| crystal | symmetry | system | theory | remark | result | lab value |
|---|---|---|---|---|---|---|
| (001)-oriented intermetallic Ta5W6Mo surface | Immm | 13.5 Å film | DFT (LDA) | - | near-Fermi-level density of states (DOS, window half-width ≈ 0.2 eV) 0.705 states/eV per atom | - |
| Cd5ZnTe6 (cadmium zinc telluride) | P31m | (10-10) face, 13.6 Å film | HSEsol | - | calculated lowest direct bandgap 2.095 eV | - |
| Sr2GaNbO6 (strontium gallium niobium oxide) | I4/m | - | DFT-HSE06 | - | calculated band gap 4.96 eV | band gap 3.8 eV (powder, diffuse reflectance) |
| PdSeS | P3m1 | 2D sheet, 3 layers | r²SCAN+D3(BJ) | - | near-Fermi-level density of states (DOS, window half-width ≈ 0.2 eV) 0.325 states/eV per atom | - |
| RbK2NbO4 (rubidium potassium niobium oxide) | I-42m | (100) face, 11.8 Å film | DFT-r2SCAN | doubtful: it includes the strain energy of another functional's geometry | surface formation energy 0.35 J/m2 | - |
| In2Ga3P3S3 | Pmm2 | - | TASK | - | electron band mass 0.30 m_0 | - |
| (11-20)-oriented BaGaGeH surface | P3m1 | 6.5 Å film | DFT (LDA) | doubtful: it includes the strain energy of another functional's geometry | surface formation energy 0.94 J/m2 | - |
| Hf5SSe9 | P3m1 | neutral Cu interstitial, 60-atom cell | r²SCAN+D3(BJ) | doubtful | net μ_spin per cell 0.328 μB; max. atomic spin moment m_s 0.041 μB | - |
| ScHf2Co4Si4 (scandium hafnium cobalt silicide) | C2/m | Ti_Hf, 1 in 6 | r²SCAN+SOC | - | near-Fermi-level density of states (DOS, window half-width ≈ 0.4 eV) 0.593 states/eV per atom | - |
| intermetallic RuRh4 | C2/m | Ru_Rh⁰, 30-atom cell, Rh-rich | r²SCAN+rVV10 | - | E_form 0.00 eV | - |
| PbTe2 (lead telluride) | I4/mcm | P_Te, 1 in 16 | DFT (LDA) | doubtful: it includes the strain energy of another functional's geometry | substitutional energy 0.87 eV | - |
| zinc sulphide | P3m1 | Hf_Zn (site 2 of 8), 1 in 24 | DFT-PBEsol | doubtful: the moment doesn't fit the electron count, so bands are partly filled on this k-mesh | net μ_spin per cell 1.875 μB; max. atomic spin moment m_s 0.646 μB | - |
| vanadium aluminum carbide MAX phase | P63/mmc | Cr_Al, 12.5% Cr | DFT-PBEsol | - | unit cell dimension a 2.869 angstrom; unit-cell parameter c 13.04 angstrom; avg. dopant–NN distance (12 neighbors) 2.787 angstrom; ΔV_atom/V_atom -0.502 % | - |
| (110)-oriented intermetallic Sc5Co4Cu surface | P4/mmm | 4.3 Å film | DFT-PBEsol | - | WF 3.31 eV | - |
| intermetallic Zr3RuRh2 | P4/mmm | Mn_Ru, 1 in 4 | DFT-HSE06 | - | near-Fermi-level density of states (DOS, window half-width ≈ 0.4 eV) 0.586 states/eV per atom | - |
| Y4MnGe8 (yttrium manganese germanide) | Pmm2 | V_Y⁰ (site 3 of 4), 26-atom cell, from the pure elements | DFT-PBEsol | - | E_form 4.26 eV | - |